DFT results

GeSb2S4, sheet; DFT (LDA) (remark: doubtful); conduction band minimum below the vacuum level 5.96 eV
Ge5SiN8 [No. 216]; DFT-PBE; directionally averaged hole effective mass (harmonic mean) 0.707 m₀
TiLi3 [Pm-3m]; DFT-PBEsol; atomic volume 17.6 Å³ per atom
MgO [No. 123]; GW (G₀W₀@PBE); theoretical E_gap 3.82 eV [measured: MgO (rock-salt, Fm-3m): band gap = 7.8 eV (approximate)]
ZrHfO4 [No. 65]; MACE-MPA-0 (machine-learned potential); ΔHf -3.59 eV/atom
spinel ZnIn2O4 [Fd-3m], -1% biaxial strain in the (001) plane; MACE-MPA-0 (machine-learned potential); atomic volume 13.1 Å³ per atom
MoCoNiSi6 [No. 107]; MACE-MPA-0 (machine-learned potential); bulk modulus B0 162 GPa
LuS [No. 216]; DFT-PBE; DOS within ~0.2 eV of EF 0.489 states/eV per atom; mean magnitude of the group velocity on the Fermi surface 6.006 10⁵ m/s; ΔE relative to the B1 phase 369.6 meV per atom
SnGeSb4Te8, sheet, +4% biaxial strain in its plane; DFT-HSE06; E_vac − E_VBM 5.14 eV
3R-NbS2; GFN1-xTB (tight binding); atomic volume 15.9 Å³ per atom
Ti4Al2CO [P-3m1]; TPSS; Fermi-level density of states 0.389 states/eV per atom
PdTiMoSe6, sheet, -2.4% biaxial strain in its plane; vdW-DF-cx (remark: doubtful); DOS within ~0.2 eV of EF 0.175 states/eV per atom
Ti3W3Ru7 [No. 160], +1.2% biaxial strain in the (0001) plane; DFT-PBEsol; atomic volume 15.0 Å³ per atom
theta-CuGa2 [No. 123], +0.5% uniaxial strain along [110]; CHGNet 0.3.0 (machine-learned potential); strain energy 0.041 meV per atom; stress along the uniaxial loading direction (positive for tension) 0.154 GPa
MnFe2Co4Ni5 [No. 25]; MEAM (force field); bulk modulus B0 196 GPa
cubic perovskite PbSnO3, at 4 GPa, started as Pmmm; DFT-PBEsol; cell parameter a 4.038 Å; calculated density 9.430 g/cm³; mean nearest-neighbor separation 2.186 Å; shortest Pb nearest-neighbor distance 2.855 Å [measured: PbSnO3 (phase not stated) at ambient pressure: density = 8.1 g/cm³]
InGaAlAs3 [Cm], -1% uniaxial strain along [001]; PBEsol+D3; directionally averaged hole effective mass (harmonic mean) 0.118 m₀
TlSe [No. 194], started as wurtzite; DFT-PBE; atomic volume 34.2 Å³ per atom [measured: TlSe (I4/mcm): volume = 28.02 Å³/atom (diffraction)]
Fe2Pt3AuNi2 [No. 25]; SCAN; DOS within ~0.2 eV of EF 0.636 states/eV per atom; electron spin polarization in an energy window around EF -60.52 %; maximum site-projected spin moment 3.442 μ_B
Hg2ZnTe3 [No. 44], +0.75% biaxial strain in the (010) plane; DFT (LDA); theoretical E_gap 0.00 eV
4H-Ge, +1.2% biaxial strain in the (0001) plane; GFN1-xTB (tight binding); theoretical E_gap 0.00 eV
ScInN2 [No. 166]; DFT-PBEsol; electron band mass 0.69 m₀
In2AlSb2As [No. 156]; DFT-PBE; lowest zone-centre optic mode frequency (negative when imaginary) 34.35 1/cm
ilmenite CdSnO3; GLLB-SC (remark: doubtful); directionally averaged hole effective mass (harmonic mean) 3.467 m₀
Pb4SSe3 [No. 139]; DFT-PBEsol; cell parameter a 6.056 Å; c-axis length 24.23 Å; calculated density 8.206 g/cm³; mean nearest-neighbor separation 3.004 Å; shortest bond length from Se to its first coordination sphere 3.028 Å; maximum first-shell Se–neighbour separation r_max 3.116 Å
TiVSi4 [No. 22]; SCAN; DOS within ~0.2 eV of EF 0.308 states/eV per atom
layered LiCoO2, +4.5% uniaxial strain along [0001]; r²SCANh; theoretical Eg^dir 3.312 eV
HfVN2 [No. 187]; PET-OMAD-S (machine-learned potential); bulk modulus B0 275 GPa
CsRbCl2 [No. 123]; GW (G₀W₀@LDA); theoretical Eg^dir 7.423 eV
Pd [Fm-3m]; DFT-PBE; atomic volume 15.3 Å³ per atom [measured: volume = 14.75 Å³/atom (diffraction)]
KInSe2 [No. 115]; DFT-PBEsol; lowest zone-centre optic mode frequency (negative when imaginary) 37.59 1/cm
InS, sheet, -2.4% uniaxial strain along a shortest lattice vector; AM05 (remark: doubtful); directionally averaged hole effective mass (harmonic mean) 2.789 m₀